DFT results

1. ordered In0.25Ga0.25Al0.5N (P-6m2, #187), at 6 GPa: PBE+D3(BJ)-ATM volume per atom 11.3 Å³ per atom
2. PtCu4Al2 (R3m), +0.8% uniaxial strain along [0001]: DFT (PBEsol) volume per atom 13.2 Å³ per atom
3. Zr6AlSb (C2/m), +1% biaxial strain in the (001) plane: SevenNet-l3i5 (machine-learned potential) volume per atom 22.1 Å³ per atom
4. LaAl2Pb2 (P-3m1, #164): TPSS volume per atom 28.5 Å³ per atom
5. GeSi3C3Sn (Cm): PET-OMAD-S (machine-learned potential) volume per atom 13.9 Å³ per atom
6. CO2 (P6422, #181): PW91 volume per atom 8.3 Å³ per atom [experiment: CO2 (Pa-3): volume 14.82 Å³/atom (150 K, diffraction)]
7. NaMnF3 (Pm-3m, #221): DFT (PBEsol) volume per atom 13.9 Å³ per atom [experiment: NaMnF3 (Pnma): volume 12.76 Å³/atom (diffraction)]
8. L21 VNi2Sn: PET-OMat-S (machine-learned potential) (remark: not the ground state) volume per atom 13.8 Å³ per atom [experiment: volume 13.74 Å³/atom (diffraction)]
9. RuB4 (Pnnm, #58), at 2 GPa: DFT (PBE) volume per atom 8.2 Å³ per atom
10. EuPtSn (Pnma, #62): PBE+U volume per atom 24.4 Å³ per atom
11. Rb2Pd3Se4 (Fddd, #70), uniaxial strain ε = +1% along [010]: DFT (PBEsol) volume per atom 26.4 Å³ per atom
12. HfSi3C4 (P3m1, #156), at 5 GPa: r2SCAN meta-GGA volume per atom 11.4 Å³ per atom
13. Ag2CuSn (Pmm2, #25), uniaxial strain ε = +0.5% along [001]: DFT (PBEsol) volume per atom 16.8 Å³ per atom
14. TiTaSi4 (F222, #22), at 12 GPa: MACE-MPA-0 (machine-learned potential) volume per atom 13.5 Å³ per atom
15. ordered W0.5Mo0.5Te2 (P-6m2, #187): optB88-vdW volume per atom 26.6 Å³ per atom
16. ThV2H2 (P6/mmm): PET-OMat-S (machine-learned potential) volume per atom 13.0 Å³ per atom
17. Li2AuCl3 (P-3m1, #164): r2SCAN meta-GGA volume per atom 18.4 Å³ per atom
18. sulvanite-type Cu3TaSe4, uniaxial strain ε = +2.4% along [111]: r²SCAN+D3(BJ) volume per atom 22.3 Å³ per atom
19. SrTiO3 (P4mm, #99), at 15 GPa: LAK volume per atom 11.4 Å³ per atom [experiment: SrTiO3 (Pm-3m) at ambient pressure: volume 11.91 Å³/atom (diffraction)]
20. ordered CdSe0.5Te0.5 (R3m, #160), -1% (0001) biaxial strain: r²SCAN+rVV10 volume per atom 31.1 Å³ per atom
21. In3Al2GaP3As3 (Cm, #8): PET-OMat-S (machine-learned potential) volume per atom 25.0 Å³ per atom
22. Cd4SnSe5 (I4/mmm, #139): PET-OMat-S (machine-learned potential) volume per atom 24.5 Å³ per atom
23. Mg6As3Bi (R-3m): DFT (PBEsol) volume per atom 24.9 Å³ per atom
24. ordered Ta0.25Nb0.75As0.5P0.5 (Cm, #8), -1% (001) biaxial strain: r2SCAN meta-GGA volume per atom 16.5 Å³ per atom
25. ordered Sn0.25Ge0.75O2 (Cmmm, #65), uniaxial strain ε = +1.2% along [010]: rigid-ion Morse (force field) volume per atom 10.1 Å³ per atom
26. CrIr3 (Pm-3m, #221): DFT (PBE) volume per atom 13.9 Å³ per atom
27. SnSi2 (Fm-3m, #225): DFT (PBE) volume per atom 23.6 Å³ per atom
28. LiAgTaNbO6 (R3, #146), uniaxial strain ε = +2% along [1-100]: PET-MAD-S 1.6 (machine-learned potential) volume per atom 11.6 Å³ per atom
29. ordered Mg0.5Hg0.5Se0.5Te0.5 (P3m1, #156): DFT (PBE) volume per atom 32.3 Å³ per atom
30. Ge4O5 (I4/m): DFT-LDA (remark: doubtful: it relaxed to a cell whose proportions differ from the given one's by over 8%) volume per atom 13.5 Å³ per atom
31. SnS2 (I-42d, #122): MACE-MPA-0+D3(BJ) (machine-learned potential) volume per atom 26.2 Å³ per atom
32. WAu (Pm-3m): r2SCAN meta-GGA volume per atom 16.6 Å³ per atom